First-principles data

Q: What does MACE-MPA-0 (machine-learned potential) give for monoclinic Fe3CoB4 [Pm, #6]?
A: The wavenumber of the lowest-lying optical phonon at the Brillouin zone centre (negative if imaginary) is 176.5 cm^-1.

Q: What does LDA+SOC give for hexagonal close-packed Ru?
A: The average v_F is 6.847 10⁵ m/s.

Q: What does PET-OMat-S (machine-learned potential) give for SrAu5 [P6/mmm] (+1.5% uniaxial strain along [0001])?
A: The atomic volume is 21.9 Å3/atom.
Experimentally, unstrained SrAu5 (P6/mmm) has a volume of 21.10 Å³/atom (diffraction).

Q: What does DFT-PBE give for cubic TaCaO3 [Pm-3m, #221]?
A: The near-Fermi-level density of states (DOS, window half-width ≈ 0.2 eV) is 0.242 states/eV per atom, the shear modulus (VRH average) is 58.27 GPa, the Young's modulus (Voigt–Reuss–Hill average) is 158.6 GPa, the C11 is 396.9 GPa, the C12 is 85.65 GPa and the C44 is 25.84 GPa.

Task: estimate the DFT-PBE result for monoclinic ordered Al0.5Ga0.5PSe4 [C2, #5].
Answer: calculated min. direct gap 1.441 eV

Task: estimate the r²SCAN+D3(BJ) result for AlB7N8 [Pmm2].
Answer: unit-cell edge length a 2.558 Å, b 6.636 Å, c 9.011 Å, ρ 2.330 g/cm³ and mean nearest-neighbor separation 1.459 Å

Q: What does AM05 give for GeSb2SeTe3 [Imm2]?
A: The atomic volume is 30.7 Å3/atom.

Task: estimate the DFT-r2SCAN result for tetragonal TlPd5As [P4/mmm, #123] (-1% uniaxial strain along [100]).
Answer: near-Fermi-level density of states (DOS, window half-width ≈ 0.2 eV) 0.154 states/eV per atom, strain energy 0.472 meV per atom and uniaxial stress σ (positive in tension) -0.890 GPa

Task: estimate the DFT-PBE result for monoclinic InSc3YN5 [Cm, #8] (remark: doubtful: it includes the strain energy of another functional's geometry).
Answer: E_form -1.37 eV per atom

Q: What does DFT-PBEsol give for monoclinic InScLa2O6 [P21/c, #14] (+2.4% biaxial strain in the (001) plane, other dimensions held)?
A: The calculated min. direct gap is 4.039 eV.

Task: estimate the DFT-PBE result for InAlO3 [P63/mmc] (+1% biaxial strain in the (10-10) plane).
Answer: strain energy 2.029 meV per atom and half-trace of the in-plane stress tensor (compression negative) 2.846 GPa

Q: What does DFT (LDA) give for orthorhombic MoW2Si6 [C222, #21] (+1.5% biaxial strain in the (001) plane)?
A: The strain energy is 7.764 meV per atom and the half-trace of the in-plane stress tensor (compression negative) is 6.245 GPa.

Q: What does DFT-PBE give for hexagonal ZrTaN2 [P-6, #174]?
A: The ρ is 10.20 g/cm³, the mean nearest-neighbor separation is 2.173 Å, the unit-cell edge length a is 5.325 Å, the c is 5.972 Å and the avg. 1NN shell distance (Zr site) is 2.202 Å.

Q: What does rev-vdW-DF2 give for trigonal WSeS [P-3m1, #164]?
A: The atomic volume is 19.2 Å3/atom.

Task: estimate the MACE-MPA-0+D3(BJ) (machine-learned potential) result for In3GaAs2Bi2 [P-4m2] (on the lattice of In3GaAs2Sb2).
Answer: C44 22.78 GPa, Poisson's ratio (Voigt–Reuss–Hill average) 0.397, polycrystalline longitudinal sound velocity 3.482 km/s, shear sound speed (polycrystalline) 1.438 km/s and Θ_D (elastic) 155.5 K

Q: What does DFT-PBE give for monoclinic ordered In0.4Ga0.6P0.6As0.4 [Cm, #8] (-0.75% biaxial strain in the (100) plane)?
A: The atomic volume is 23.9 Å3/atom.

Task: estimate the r²SCAN+rVV10 result for MnP-type IrSi [Pnma].
Answer: near-Fermi-level density of states (DOS, window half-width ≈ 0.4 eV) 0.353 states/eV per atom

Q: What does PW91 give for wurtzite ZnTe?
A: The atomic volume is 29.2 Å3/atom.
As measured, ZnTe (P63mc) has a volume of 27.59 Å³/atom (diffraction).

Q: What does PET-OMat-S+D3(BJ) (machine-learned potential) give for rutile MgF2?
A: The atomic volume is 11.1 Å3/atom.
In experiments on it, the volume is 10.88 Å³/atom (diffraction).

Q: What does DFT-PBEsol give for CoNiCuIn [F-43m] (on the lattice of CoNiCuAl)?
A: The net magnetization is 0.00 Bohr magnetons per atom.

Q: What does PET-OMat-S (machine-learned potential) give for orthorhombic ordered Sn0.5Ge0.5ScSbS4 [C222, #21] (+3% biaxial strain in the (001) plane)?
A: The strain energy is 10.92 meV per atom and the half-trace of the in-plane stress tensor (compression negative) is 2.425 GPa.

Task: estimate the DFT-PBE result for trigonal SnGe4C [P3m1, #156].
Answer: C33 135.0 GPa, C44 32.72 GPa, Poisson's ratio (Voigt–Reuss–Hill average) 0.260, calculated Vickers hardness (empirical relation) 4.893 GPa, polycrystalline longitudinal sound velocity 4.397 km/s and shear sound speed (polycrystalline) 2.505 km/s

Task: estimate the DFT-PBE result for L1₀-ordered AuAg (+2% uniaxial strain along [100]).
Answer: near-Fermi-level density of states (DOS, window half-width ≈ 0.2 eV) 0.285 states/eV per atom, average v_F 12.44 10⁵ m/s, strain energy 0.765 meV per atom and uniaxial stress σ (positive in tension) 0.575 GPa

Task: estimate the r²SCAN+D4 result for hexagonal La2O3 (+0.75% biaxial strain in the (10-10) plane) (remark: doubtful).
Answer: harmonic mean of the directional hole effective masses 1.618 m_e